Experimentally, Pt3Al (P4/mbm) has a formation enthalpy of -280 kJ/mol (quoted from the de Boer 1988 and Pretorius 1991 compilations). r²SCAN gives Pt3Al (I4/mcm) (remark: doubtful: it includes the strain energy of another functional's geometry) a formation energy per atom of -0.73 eV per atom. HSE06 gives tetragonal HgTa2O6 (P42/mnm, #136) (+1.5% biaxial strain in the (001) plane) a lattice parameter along the a axis of 4.968 Å, a lattice parameter c of 9.429 Å, a crystallographic density Dx of 9.396 g/cm3, a mean nearest-neighbour (NN) spacing of 2.026 Å, a shortest Ta–X distance (X in the first shell) of 1.985 Å and a longest center-to-vertex distance in the Ta coordination polyhedron of 2.009 Å. PBEsol predicts that trigonal Li2Ta2Se3S (P3m1, #156) has a compression modulus of 80 GPa. r2SCANh gives LiNbRuGe (F-43m) a mean atomic volume of 14.0 Å3/atom. TPSS gives W4Te7Se (Cm) a CBM effective mass of 0.63 m0. r²SCAN gives monoclinic In4GaAlN3As3 (Cm, #8) a mean atomic volume of 19.5 Å3/atom. HSE06 gives ScSiGe (Cmcm) a theoretical band-gap energy of 0.00 eV. LDA predicts that tetragonal K2SnBr6 (I4/m, #87) (remark: doubtful) has a hole conductivity effective mass (directional harmonic mean) of 1.313 m0. r²SCAN predicts that cubic LiTiIrSn (F-43m, #216) (on the lattice of LiHfIrSn) has a theoretical smallest direct gap of 1.597 eV. mBEEF gives rhombohedral Ti2PtNiSi2 (R3m, #160) a theoretical smallest direct gap of 1.397 eV. PET-OMat-S (machine-learned potential) predicts that Cu2AuIn (P4/mmm) has a formation energy per atom of -0.05 eV per atom. Experiment gives unstrained Mn2V2O7 (beta, monoclinic thortveitite-like, C2/m) a band gap of 1.75 eV (powder, UV-vis diffuse reflectance). r2SCAN+rVV10 predicts that beta-Mn2V2O7 (C2/m, #12) (-2.4% biaxial strain in the (001) plane, other dimensions held) (remark: doubtful: the gap is so narrow that the bands may be crossed or inverted) has a theoretical band-gap energy of 0.09 eV. When CO2 (Pa-3) at ambient pressure is measured, the volume is 14.82 Å³/atom (150 K, diffraction). rVV10 predicts that CO2-III (at 6 GPa) has a mean atomic volume of 10.9 Å3/atom. optB86b-vdW predicts that rhombohedral Ru2CoAl4 (R-3m, #166) has a formation energy per atom of -0.47 eV per atom. rev-vdW-DF2 gives rhombohedral Ge2S3H2 (R-3, #148) (-1.5% biaxial strain in the (0001) plane) a strain-induced change in total energy of 0.711 meV atom⁻¹ and an average in-plane stress (σxx + σyy)/2 (tensile > 0) of -0.284 GPa. HSE06 gives KAcFeH6 (P3m1) a theoretical smallest direct gap of 3.743 eV. PET-OMAD-S (machine-learned potential) gives hexagonal ZrPdGe (P-6m2, #187) a formation energy per atom of -0.86 eV per atom. MACE-MPA-0 (machine-learned potential) gives monoclinic La3Fe2Ge4 (C2/m, #12) a G_Hill of 36.10 GPa, an E_Hill of 91.70 GPa, a polycrystalline Poisson's ratio ν (Hill average) of 0.270, a speed of sound (longitudinal, polycrystalline) of 4.061 km/s, a shear sound speed (polycrystalline) of 2.279 km/s and a θD from elastic constants of 270.5 K. LDA gives rhombohedral GeSn10C3 (R3m, #160) a DOS near EF (about ±0.4 eV) of 0.361 states/eV per atom. PBEsol gives tetragonal B7NAs6 (I-4m2, #119) (on the lattice of B7NP6) a DOS near EF (about ±0.4 eV) of 0.024 states/eV per atom. WC gives tetragonal HfPdCu (I4mm, #107) (remark: doubtful: it includes the strain energy of another functional's geometry) a formation energy per atom of -0.55 eV per atom. SCAN gives orthorhombic SbGaNAs (Pmm2, #25) (remark: doubtful) a DOS near EF (about ±0.4 eV) of 0.288 states/eV per atom. MACE-MPA-0+D3(BJ) (machine-learned potential) gives monoclinic Cs2Sr2STe2 (C2/m, #12) (remark: without LO-TO splitting) a highest phonon wavenumber at q = 0 (without LO–TO splitting) of 298 cm-1. rVV10 predicts that trigonal SnReS4 (P3m1, #156) (remark: without LO-TO splitting) has a highest phonon wavenumber at q = 0 (without LO–TO splitting) of 385 cm-1. PBEsol predicts that orthorhombic Au4SnGeSb2 (Cmmm, #65) has a DOS near EF (about ±0.4 eV) of 0.422 states/eV per atom. AM05 gives MgZnSnO4 (Cm) a hole conductivity effective mass (directional harmonic mean) of 1.765 m0. PBEsol gives Pd8Mn (I4/mmm) a DOS near EF (about ±0.2 eV) of 1.408 states/eV per atom, a spin polarization near the Fermi level of 14.68 %, a G_Hill of 64.45 GPa, an E_Hill of 173.9 GPa, a second-order elastic constant C11 of 301.1 GPa and a second-order elastic constant C12 of 105.9 GPa. SOGGA predicts that rhombohedral CdZn5S6 (R3, #146) (+4.5% uniaxial strain along [11-20], other dimensions held) has a hole conductivity effective mass (directional harmonic mean) of 0.400 m0. PBEsol predicts that tetragonal Hf2Cu2PbSiAs2 (P-4m2, #115) has a minimum optical phonon frequency ω_min at the Γ point (imaginary modes negative) of 57.50 cm-1. HSE06 gives Sr4CuAuAs2 (P4/mmm) a theoretical band-gap energy of 0.39 eV. rev-vdW-DF2 gives monoclinic HfTiS3Se (Pm, #6) a DOS near EF (about ±0.2 eV) of 0.091 states/eV per atom. As measured, ZrO2 (phase not stated) has a band gap of 5.8 eV (gate oxide). vdW-DF2 predicts that orthorhombic-I ZrO2 (Pbca, #61) has a theoretical band-gap energy of 3.72 eV.